Computed values

Within hybrid DFT (HSE06), CaS2 [No. 33] is found to have a mean atomic volume of 22.8 A^3/atom.
Within PET-OMAD-S (machine-learned potential), Ti8AgPdZn2 [No. 139] is found to have a mean atomic volume of 15.9 A^3/atom.
Within EAM (force field), Co2NiAg [No. 11] is found to have a mean atomic volume of 12.9 A^3/atom.
Measurements on Mg2Ga (P-62c) find a volume of 20.15 Å³/atom (diffraction). Mg2Ga [No. 190] was studied in DFT (PBEsol), where its mean atomic volume equals 19.7 A^3/atom.